- monoclinic HfNbIr2O8 (space group C2/m, no. 12), +1% [001] uniaxial strain: PBE a-axis length 9.300 Å, cell length b 6.391 Å, unit-cell edge length c 4.733 Å, crystal density 9.254 g/cm3, average nearest-neighbor distance 2.021 Å, shortest O nearest-neighbour distance 2.000 Å
- monoclinic PtNi3SiGe3 (space group Pm, no. 6), [100], [010] shear strain component = +4.5%: PBE density of states N(E) averaged over approximately EF ± 0.2 eV 0.355 states/eV per atom, energy difference ΔE with respect to the unstrained lattice 8.363 meV atom⁻¹, tangential stress 4.192 GPa
- CuAu-ordered Al0.5Ga0.5N (space group P-4m2, no. 115): LDA crystal density 4.845 g/cm3, average nearest-neighbor distance 1.896 Å, a-axis length 3.120 Å, unit-cell edge length c 4.391 Å, average distance from the Al site to its 4 nearest neighbors 1.883 Å
- hexagonal NbFeB (space group P-62m, no. 189): PET-OMat-S (machine-learned potential) formation energy per atom -0.5 eV/atom
- ZrSnS2Se2, sheet: RPBE calculated band-gap energy 0.0 eV
- rhombohedral Fe2Co4PbSi (space group R-3m, no. 166): PBE largest on-site spin moment 2.735 Bohr magnetons
- tin(IV) selenide, two-dimensional crystal: LDA ionization potential (IP) 6.3 eV
- B1 aluminum arsenide: PBEsol K0 90 GPa [lab value: AlAs (zincblende, F-43m): bulk modulus 77 GPa]
- fluorite-type Al2Cu, -1% isotropic strain within the (001) plane: EAM (force field) energy difference ΔE with respect to the unstrained lattice 2.997 meV atom⁻¹, average in-plane stress (tensile positive) -3.139 GPa
- monoclinic ordered Hf0.5Zr0.5O2 (space group P2_1, no. 4), +1.2% isotropic strain within the (001) plane: HSE06@PBE calculated minimum direct band gap 6.221 eV
- orthorhombic manganese arsenide (space group Pnma, no. 62), -0.5% isotropic strain within the (001) plane: PBEsol average volume per atom 14 Å³ per atom
- cubic STO (space group Pm-3m, no. 221), pressure: 4 GPa: PBEsol (remark: without LO-TO splitting) highest Γ-point phonon frequency 557 cm-1 [lab value: SrTiO3 (cubic perovskite, Pm-3m) at ambient pressure: highest zone-centre phonon 546 cm⁻¹ (earlier experimental reports)]